Task: estimate the DFT-r2SCAN result for Cu2SnSiP4 (space group Aem2).
Answer: formation energy -0.09 eV per atom

Task: estimate the DFT-r2SCAN result for Sn$_{3}$Ge$_{5}$S$_{8}$ (space group #8) (ordered Cm structure with 38% unlike-atom pairs) (remark: doubtful: it includes the strain energy of another functional's geometry).
Answer: formation energy -0.23 eV per atom

Q: What does DFT-HSE06 give for Ti$_{4}$MnCu$_{3}$ (space group #123) (remark: doubtful: it includes the strain energy of another functional's geometry)?
A: The formation energy is 0.04 eV per atom.

Q: What does r2SCAN+SOC give for stannite copper zinc germanium selenide (space group #121) (remark: doubtful: it includes the strain energy of another functional's geometry)?
A: The formation energy is -0.43 eV per atom.

Q: What does DFT-r2SCAN give for GaPbIO$_{6}$ (space group #149)?
A: The formation energy is -1.17 eV per atom.

Q: What does DFT-HSE06 give for MoPt2-type VPt$_{2}$?
A: The formation energy is -0.64 eV per atom.
In the lab, VPt2 (Immm) shows a formation enthalpy of -111.6 kJ/mol (direct synthesis calorimetry at 1473 K).

Q: What does DFT-r2SCAN give for Sn$_{5}$Ge$_{4}$Si$_{7}$ (space group #6)?
A: The formation energy is 0.16 eV per atom.

Q: What does PBEsol+D3(BJ) give for C$_{2}$H$_{8}$CdI$_{2}$N$_{4}$O$_{2}$ (space group #14) (remark: doubtful: it includes the strain energy of another functional's geometry)?
A: The formation energy is -0.66 eV per atom.